compound & space group & case & functional & remark & result & experimental value \\
\hline
rhombohedral Mg2LaZn2Sn2 & #166 & (11-20) surface, 7.0 Å thick & r2SCAN+SOC & - & computed bandgap 0.00 eV & - \\
tetragonal manganese selenogallate & #82 & point defect Al_Mn, site fraction 1/5 & DSH & - & computed maximum gap around the Fermi energy 2.264 eV; total spin magnetic moment of the cell 21 Bohr magnetons; largest local magnetic moment (spin contribution) 4.652 Bohr magnetons & undoped MnGa2Se4 (defective chalcopyrite, I-4): band gap = 2.67 eV (single crystal, 0 K, temperature-dependent optical absorption) \\
Pd3AsSe & C2/m & - & PET-OMAD-S (machine-learned potential) & - & ΔE_f -0.27 eV atom⁻¹ & - \\
tetragonal HfNi2Si2 & #139 & point defect Ge_Ni, site fraction 1/10 & BLYP & - & electronic DOS in a window of about ±0.4 eV centered on the Fermi energy 0.405 states/eV per atom & - \\
monoclinic Y4SbAsSe2 & #10 & point defect Ge_As, site fraction 1/4 & LDA & doubtful: it includes the strain energy of another functional's geometry & ΔE_sub 1.18 eV & - \\
Zr2N2S & P-3m1 & O substituting for N, 1 in 12 & r2SCAN & doubtful & ΔE_sub -2.32 eV & - \\
monoclinic CaGa4O7 & #15 & point defect Re_Ga (site 2 of 2), site fraction 1/8 & HSE06 & doubtful & largest local magnetic moment (spin contribution) 1.026 Bohr magnetons & - \\
trigonal In2GeSTe2 & #156 & (11-20) surface, 4.1 Å thick & r2SCAN & - & VBM depth below vacuum 5.26 eV & - \\
tetragonal Y3NbRu4 & #123 & neutral point defect Ru_Nb, 32-site supercell & r2SCAN & - & avg. 1NN radial relaxation around the defect (+ outward, − inward) 0.034 Å; displacement d_max of the most displaced host atom 0.137 Å & - \\
tetragonal NbRuNiAl & #119 & point defect Co_Ru, site fraction 1/8 & PET-OMat-S (machine-learned potential) & - & ΔE_sub 0.33 eV & - \\
orthorhombic RbAuS2 & #63 & (100) surface, 5.7 Å thick & r2SCAN & - & VBM depth below vacuum 4.15 eV & - \\
RuAgBi2O6 & R3 & - & PBEsol+DMFT & - & largest long-lived d-shell local moment in the paramagnetic state 2.280 Bohr magnetons; largest instantaneous d-shell magnetic moment 2.608 Bohr magnetons & - \\
orthorhombic Ba2PbF6 & #71 & (001) surface, 6.4 Å thick & SOGGA & - & VBM depth below vacuum 5.10 eV & - \\
Mg2ZrPt3 & P4/mmm & Hf substituting for Zr, 1 in 4 & mBEEF & - & electronic DOS in a window of about ±0.4 eV centered on the Fermi energy 0.469 states/eV per atom & - \\
monoclinic CoSBr & #12 & - & r2SCAN+rVV10 & - & lattice constant a 12.92 Å; unit cell dimension b 3.330 Å; unit-cell parameter c 5.982 Å; density 4.911 g/cm^3; nearest-neighbor distance averaged over all atoms 2.281 Å; cell angle beta (conventional cell) 116.1 ° & - \\
CrPO5 & - & sheet & r2SCAN & - & VBM depth below vacuum 7.65 eV & - \\